Experimentally, C30H15IN9 (P1) at ambient pressure has a volume of 12.37 Å³/atom (298 K, diffraction). When C30H15IN9 (space group P1) (at 3 GPa) is calculated with MACE-MPA-0+D3(BJ) (machine-learned potential), the mean atomic volume is 10.7 Å³ per atom.
When Sc5Co4Sb (space group P4/mmm) (spins alternating (110) planes) is calculated with GGA-PBEsol, the mean atomic volume is 16.1 Å³ per atom.
When Y2Co4Si3P (space group P4mm) (-1% uniaxial strain along [110]) is calculated with GGA-PBEsol, the mean atomic volume is 13.9 Å³ per atom.
We ran GGA-PBEsol on PtNi2Cu2Al5 (space group P4mm) and found that its mean atomic volume is 12.7 Å³ per atom.